Computed values

According to r2SCAN0, high cristobalite (SiO2) has a computed least direct gap of 8.28 eV and a density of 2.00 g/cm³. When it is measured, the density is 2.2 g/cm³ (β-cristobalite). When SiO2 (P42/mnm) is measured, the optical gap is 8.75 eV (single crystal, 290 K, optical absorption threshold).